Simulation summary

compound; space group; case; measured; method; remark; highest phonon wavenumber at q = 0 (without LO–TO splitting) [cm⁻¹]
magnesium zinc oxide (MgZnO₂); P3m1, trigonal; -; -; DFT (LDA); without LO-TO splitting; 560
PbSi₂CGe₂; Imm2, orthorhombic; -; -; DFT-PBE; without LO-TO splitting; 896
Al₂NP; P3m1, trigonal; -; -; PET-OMAD-S (machine-learned potential); without LO-TO splitting; 656
lanthanum nickel zinc selenide (La₂NiZnSe₆); R3̄, rhombohedral; -; -; PET-OMAD-S (machine-learned potential); without LO-TO splitting; 229
intermetallic W₇Cr; C2/m, monoclinic; -; -; GFN1-xTB (tight binding); without LO-TO splitting; 256
intermetallic PtMg₂; Fm3̄m, cubic; -; -; DFT-PBE; without LO-TO splitting; 269
intermetallic K₂CdZnBi₂; P6̄m2, hexagonal; -; -; DFT-r2SCAN; without LO-TO splitting; 152
alpha-quartz silicon dioxide; P3₂21, trigonal; -; highest zone-centre phonon 1157 cm⁻¹ (1.5 K, infrared reflectivity fit); DFT-PBE; without LO-TO splitting; 1137
rubidium calcium indium phosphide (RbCaInP₂); P4̄m2, tetragonal; -; -; DFT-PBEsol; without LO-TO splitting; 319
Cd₄S₃Se; P3m1, trigonal; -; -; RPBE; without LO-TO splitting; 267
antifluorite potassium selenide; Fm3̄m, cubic; +3% biaxial (001) strain at constant perpendicular cell length; -; DFT-PBEsol; without LO-TO splitting; 115
GaBSb₂; P4̄m2, tetragonal; -; -; PET-OMAD-S+D3(BJ) (machine-learned potential); without LO-TO splitting; 527
magnesium cadmium zinc telluride (MgCdZnTe₃); P3m1, trigonal; +1% biaxial (0001) strain at constant perpendicular cell length; -; DFT-PBE; without LO-TO splitting; 249
gamma-tin(IV) nitride; -; -; -; DFT-r2SCAN; without LO-TO splitting; 740
WTeSe; -; isolated sheet; -; Stillinger-Weber (force field); without LO-TO splitting; 339
TaSbS₅; I4mm, tetragonal; -; -; MACE-MPA-0 (machine-learned potential); without LO-TO splitting; 443
yttrium aluminum gallium oxide (Y₃Al₂GaO₉); P3̄m1, trigonal; -; -; MACE-MPA-0 (machine-learned potential); without LO-TO splitting; 850
CuAu-type MgIn; -; -1% isotropic strain within the (110) plane; -; PET-OMat-S (machine-learned potential); "doubtful: it relaxed to a cell whose proportions differ from the given one's by over 8%; without LO-TO splitting"; 191
lanthanum lutetium oxide (LaLuO₃); P3m1, trigonal; -; -; PBE+D3(BJ); without LO-TO splitting; 515
magnesium cadmium telluride (MgCdTe₂); P4/mmm, tetragonal; under uniaxial strain of -1.5% in the [001] direction; -; DFT-PBE; without LO-TO splitting; 157
In₂BPAs₂; I4̄m2, tetragonal; -; -; DFT-PBE; without LO-TO splitting; 536
As2Te3; C2/m; -0.8% uniaxial strain along [100]; unstrained As2Te3 (alpha, monoclinic, C2/m): highest zone-centre phonon 200 cm⁻¹ (powder, 300 K, Raman spectroscopy); PBE+D3(BJ); without LO-TO splitting; 189
PZT 50/50 (Pb₂ZrTiO₆); P4mm, tetragonal; -; -; DFT-PBEsol; without LO-TO splitting; 765
Al₄AsP₃; P4̄3m, cubic; +0.75% isotropic strain within the (111) plane; -; MACE-MPA-0 (machine-learned potential); without LO-TO splitting; 398